DFT results

When unstrained Si3N4 (P31c) is measured, the volume is 10.49 Å³/atom (diffraction). Within GFN1-xTB (tight binding), α-Si3N4 [P31c] (+1% biaxial strain in the (0001) plane) is found to have a volume of 11.6 Å³ per atom. GeO6Si2 [C2, No. 5] ((001)-plane biaxial strain: +1%) was studied in PBE, where its volume equals 13.9 Å³ per atom.